Calculated properties

| formula | space group | case | method | remark | result | experiment |
|---|---|---|---|---|---|---|
| La₃Pt₂CuIn₃ | #189 | - | r2SCAN meta-GGA | - | lattice parameter along the a axis 7.739 Å; lattice constant c 4.128 Å; calculated density 9.422 g/cm3; average nearest-neighbor distance 2.935 Å; shortest In–neighbor distance in the first coordination shell 2.769 Å; first-shell In bond distance (max.) 3.493 Å | - |
| BaSrCl₄ | #123 | +2.4% isotropic strain within the (110) plane | HSE06 hybrid DFT | - | calculated VBM–CBM gap 6.20 eV | - |
| GeSi₅ | #164 | +2% strain along [0001], no Poisson relaxation | DFT (PBEsol) | doubtful: the gap is so narrow that the bands may be inverted | hole eff. mass (directional harmonic avg.) 0.183 m₀ | - |
| ferric niobate (FeNbO₄) | #2 | - | PBE+U | - | magnetic moment per atom 0.00 μ_B/atom | - |
| Ga₄Al₄Se₇S | #156 | - | r²SCAN+D3(BJ) | - | hole eff. mass (directional harmonic avg.) 0.528 m₀ | - |
| MnCo₂Ir₂ZnGa₂ | #99 | - | DFT (PBEsol) | - | atomic volume 12.4 A^3/atom | - |
| body-centered cubic molybdenum | - | - | PET-MAD-S 1.6 (machine-learned potential) | - | atomic volume 15.8 A^3/atom | volume 15.59 Å³/atom (diffraction) |
| La2NiO4 | I4/mmm | - | HSE06 hybrid DFT | - | lattice parameter along the a axis 5.482 Å; unit-cell parameter b 5.483 Å; lattice constant c 12.46 Å; calculated density 7.103 g/cm3; average nearest-neighbor distance 2.126 Å | a = 3.869, c = 12.646 Å (diffraction); La2NiO4 (Fmmm): density 7.02 g/cm³ (powder, 298 K, from literature cell parameters, X-ray density) |
| hexagonal close-packed aluminium | - | +1.8% [0001]/[112̄0] shear strain | MEAM (force field) | - | total energy per atom referenced to zero strain 0.452 meV/atom; shearing stress 0.482 GPa | - |
| PtNO₂F₆ | #65 | pressure: 6 GPa | r²SCAN+D3(BJ) | - | average DOS within approximately ±0.2 eV of the Fermi level 0.503 states/eV per atom; spin polarization around the Fermi energy -92.47 %; maximum local spin moment 0.461 μ_B | - |
| SnS2 | P21/c | - | r²SCAN+D3(BJ) | - | atomic volume 27.5 A^3/atom | - |
| AgAlS2 | Pna21 | -1.5% uniaxial strain along [001] | HSE06 hybrid DFT | - | first-shell Ag bond distance (max.) 2.583 Å; average transverse strain 0.484 % | - |
| Zr₂Pd₂InP | #122 | +2.25% isotropic strain within the (100) plane | WC | - | strong-absorption onset (α = 10 μm⁻¹) 1.136 eV; optical reflectivity at a wavelength of 589 nm 52.47 %; n(589 nm) 4.576; k (589 nm) 2.723; n(193 nm) 1.436; k (193 nm) 2.717 | - |
| Al₂SSe₂ | #9 | -1% strain applied along the [001] axis | DFT (PBEsol) | doubtful | hole eff. mass (directional harmonic avg.) 0.723 m₀ | - |
| In4SnSb2Se | Ama2 | - | r2SCAN meta-GGA | - | atomic volume 34.3 A^3/atom | - |
| Ba₃BiO | #221 | +1% isotropic strain within the (111) plane | SCAN | - | average DOS within approximately ±0.2 eV of the Fermi level 0.526 states/eV per atom | - |
| Ba₃FeSn₂O₉ | #164 | pressure: 5 GPa | PBEsol+SOC | doubtful: the smearing may have much effect on the result | magnetic moment per atom 0.27 μ_B/atom | - |
| Fe₂ZnSn₄ | #166 | - | AM05 | not the ground state | average DOS within approximately ±0.2 eV of the Fermi level 1.101 states/eV per atom; spin polarization around the Fermi energy -59.66 %; maximum local spin moment 1.655 μ_B | - |
| NiSe2 | R-3m | - | rVV10 | doubtful | lattice constant c 16.37 Å | - |
| LiScPdGe | #215 | -1% isotropic strain within the (111) plane | PET-MAD-S 1.6 (machine-learned potential) | - | atomic volume 16.0 A^3/atom | - |
| Mg₅Pd₄Pt | #123 | +2.25% [100]/[001] shear strain | HSE06 hybrid DFT | - | calculated VBM–CBM gap 0.00 eV | - |
| AgCNSe | #58 | lattice fixed to that of AgCNS | DFT (PBEsol) | - | m_e* 0.60 m₀ | - |
| FeIr₂ | #12 | moments aligned ↑↑↓ | TM | - | maximum local spin moment 2.426 μ_B; total energy with respect to the ferromagnetically initialised state -24.46 meV per Fe atom | - |
| SiGe3N4O2 | P1 | +4.5% biaxial strain in the (001) plane, other dimensions held | HLE17 | - | hole eff. mass (directional harmonic avg.) 4.032 m₀ | - |
| MgZn₈ | #139 | - | mBEEF | - | average DOS within approximately ±0.2 eV of the Fermi level 0.288 states/eV per atom | - |
| Sb₂Ga₂PAs₃ | #216 | - | PET-OMAD-S (machine-learned potential) | - | heat of formation 0.18 eV/atom | - |
| Mg₂CuAlS₄ | #121 | - | HSE06 hybrid DFT | - | calculated direct gap E_g,dir 3.522 eV; hole eff. mass (directional harmonic avg.) 1.399 m₀ | - |
| SrCuSn | #194 | - | HSE06 hybrid DFT | - | heat of formation -0.43 eV/atom | - |
| Y₂CBrCl | #8 | ordered variant in Cm | N12-SX | - | calculated VBM–CBM gap 1.62 eV | - |
| C₁₈H₁₄O₂Se₂ | #2 | - | rVV10 | - | atomic volume 10.6 A^3/atom | - |
| NbCoNiAl | #215 | - | r2SCAN meta-GGA | - | spin polarization around the Fermi energy -24.44 %; maximum local spin moment 1.437 μ_B | - |
| InGaN2 | R-3m | - | DFT (PBEsol) | - | calculated direct gap E_g,dir 0.609 eV | In0.5Ga0.5N (alloy, wurtzite, P63mc): band gap 1.75 eV (film, 295 K, optical absorption) |